First-principles data

Stillinger-Weber (force field) gives Zn4TeSe3 in R3m a volume of 24 Å³/atom.
PBE+D3(BJ) gives ZrSnS2Se2 in No. 164 an energy of formation of -1.0 eV/atom.
DFT (PBEsol) predicts that Pd9Al2Ge in No. 164 has an energy of formation of -0.6 eV/atom.
DFT-LDA gives MoSiC2 in No. 156 (remark: without LO-TO splitting) a top optical phonon of 790 cm-1.
SCAN predicts that Na4OsN2S in P4/mmm (remark: doubtful: it includes the strain energy of another functional's geometry) has an energy of formation of -0.5 eV/atom.
WC predicts that B2 CoAl in No. 221 (uniaxially strained by +0.75% along [001]) has a density of states within about 0.2 eV of the Fermi level of 0.408 states/eV per atom.
DFT (PBE) predicts that In2O in Pn-3m has a volume of 22 Å³/atom.
rev-vdW-DF2 predicts that TaVSe5 in No. 63 (under 6 GPa pressure) has a density of states within about 0.4 eV of the Fermi level of 0.695 states/eV per atom.
DFT (PBEsol) gives ordered MgS0.2Se0.8 in No. 119 a theoretical band gap of 2.6 eV.
DFT (PBEsol) predicts that Ge5SnN8 in R-3m (remark: doubtful) has a hole mass (harmonic mean over directions) of 0.813 m_e.
DFT (PBEsol) gives FeB in Pnma (+1.2% uniaxial strain along [010]) a volume of 8 Å³/atom. In the lab, unstrained FeB (Pnma) shows a volume of 8.23 Å³/atom (300 K, diffraction).
SevenNet-l3i5 (machine-learned potential) predicts that Ru6PbGe in P-6m2 has a volume of 15 Å³/atom.
rVV10 predicts that ordered AlTe0.25Se0.25S0.5 in No. 156 (under 1.5 GPa pressure) has a volume of 24 Å³/atom.
DFT (PBEsol) predicts that HfWSi in No. 156 has a lowest optical phonon at the zone centre (negative if imaginary) of 111.2 cm⁻¹.
DFT (PBEsol) gives CdSnO3 in No. 12 (biaxial ε∥ = -1%, (010) plane) a volume of 14 Å³/atom.
r2SCAN meta-GGA predicts that ZrSi2O6 in No. 21 has a volume of 17 Å³/atom.